lead telluride (Pm-3m, no. 221) by PET-MAD-S 1.6 (machine-learned potential) → volume 31.9 Å³/atom; vs experimental value: PbTe (Fm-3m): volume 33.60 Å³/atom (diffraction)
TiMoN (C2, no. 5) by SevenNet-l3i5 (machine-learned potential) → volume 12.1 Å³/atom
TaGa$_3$ (I4/mmm, no. 139) by PET-MAD-S 1.6 (machine-learned potential) → volume 15.5 Å³/atom; vs experimental value: volume 16.05 Å³/atom (diffraction)
scandium chloride (P6$_3$/m, no. 176) by MACE-MPA-0 (machine-learned potential) (remark: doubtful: it relaxed to a cell whose proportions differ from the given one's by over 8%) → volume 34.7 Å³/atom; vs experimental value: ScCl3 (R-3): volume 26.11 Å³/atom (293 K, diffraction)
tetragonal rutile vanadium dioxide, 2.5 GPa by DFT (LDA) → volume 9.2 Å³/atom; vs experimental value: VO2 (P42/mnm) at ambient pressure: volume 9.77 Å³/atom (diffraction)
ordered Hf$_{0.75}$Ti$_{0.25}$S$_2$ (P2/m, no. 10) by PBE+D3(BJ) → volume 20.8 Å³/atom
TaNi2 (I4/mmm), at 3 GPa by DFT-PBE → volume 13.1 Å³/atom; vs experimental value: TaNi2 (I4/mmm) at ambient pressure: volume 13.11 Å³/atom (diffraction)
BaPbZr$_2$O$_6$ (Pmm2, no. 25) by DFT-PBE → volume 15.1 Å³/atom
black arsenic by PBEsol+D3(BJ) → volume 20.1 Å³/atom; vs experimental value: volume 22.13 Å³/atom (diffraction)
LiMn2O3 (C2/c), +1% biaxial strain in the (100) plane by MACE-MPA-0 (machine-learned potential) (remark: not the ground state) → volume 10.6 Å³/atom
Ag$_5$InAsO$_6$ (P312, no. 149) by DFT-PBEsol → volume 13.2 Å³/atom
AgY$_2$Ge$_2$ (P4/mbm, no. 127) by DFT-PBEsol → volume 21.4 Å³/atom
A15 vanadium-gallium by DFT-PBE → volume 13.7 Å³/atom
2H-silver cobalt oxide (P6$_3$/mmc, no. 194) by SevenNet-0 (machine-learned potential) → volume 11.5 Å³/atom
CuGaSn (I4mm, no. 107) by PET-OMat-S (machine-learned potential) → volume 18.9 Å³/atom
PbSnSeTe (P4/mmm), +3% uniaxial strain along [100] by PET-MAD-S 1.6 (machine-learned potential) → volume 31.7 Å³/atom